- Cu2Zr2GeSiSb2 (P-4m2), neutral Zr-on-Ge antisite defect (ZrGe), 32-atom supercell, elemental reference states: DFT (LDA) (remark: doubtful: it includes the strain energy of another functional's geometry) E_f 1.80 eV
- Zn5Au2Co (I4/mmm), (100) surface, 3.9 Å thick: r2SCAN+rVV10 calculated bandgap energy 0.00 eV
- PtFe8 (I4/mmm), (100) surface, 12.8 Å thick: HISS calculated bandgap energy 0.00 eV
- InZnSc (P-62m): DFT-PBEsol bulk modulus B 80 GPa
- ytterbium dodecaboride (Fm-3m): DFT-HSE06 (remark: 4f levels left out) calculated bandgap energy 0.21 eV; vs observed: band gap = 0.01 eV (cubic, NaCl-type arrangement of Yb and B12 cubo-octahedra, single crystal, dc resistivity)
- TaIrSi (Pnma), (110) surface, 8.1 Å film: DFT-r2SCAN specific surface energy 2.92 J/m^2
- Sn5AuSb4 (I4/mmm), (100) surface, 8.5 Å thick: SG4 (remark: doubtful: it includes the strain energy of another functional's geometry) specific surface energy 0.48 J/m^2
- α-quartz silica (P3221), Se substitutional on Si (SeSi), sublattice concentration 1/9: rev-vdW-DF2 (remark: doubtful: it includes the strain energy of another functional's geometry) substitution energy 8.01 eV
- Al5Ru8Ti3 (I4mm), neutral Al vacancy (VAl) (site 5 of 5), 32-atom supercell, elemental reference states: DFT-r2SCAN E_f 4.62 eV
- CoFeSi (Pnma), (010) surface, 7.4 Å thick: DFT-HSE06 (remark: doubtful: it includes the strain energy of another functional's geometry) specific surface energy 1.02 J/m^2
- VTi3C2P2 (P3m1), W substitutional on vanadium (W_{V}), sublattice concentration 1/4: rev-vdW-DF2 DOS near EF (about ±0.4 eV) 0.421 states/eV per atom
- boron monoselenide (R3m), 2D sheet, 4 ML: HSE06+D3 average nearest-neighbour interatomic distance 1.893 Å, thickness d from the bottommost to the topmost atom 25.58 Å, avg. interlayer spacing 7.340 Å
- Ca5Sr2Ba5 (C2/m), K substitutional on Sr (KSr), sublattice concentration 1/6: AM05 (remark: doubtful: it includes the strain energy of another functional's geometry) substitution energy 0.57 eV
- ZnMoO4, B substituting for Zn in a sheet, 1 in 6: DFT-PBEsol (remark: doubtful: the cell isn't fully relaxed) total spin magnetic moment of the cell 1 Bohr magnetons, largest atomic spin magnetic moment 0.225 Bohr magnetons
- SrNiCu2 (R-3m), (10-10) surface, 3.6 Å film: WC DOS near EF (about ±0.2 eV) 1.027 states/eV per atom
- lithium sodium carbonate (P-62m), N substitutional on O (NO) (5-fold site), sublattice concentration 1/18: PBEsol+D3 total spin magnetic moment of the cell 1 Bohr magnetons, largest atomic spin magnetic moment 0.745 Bohr magnetons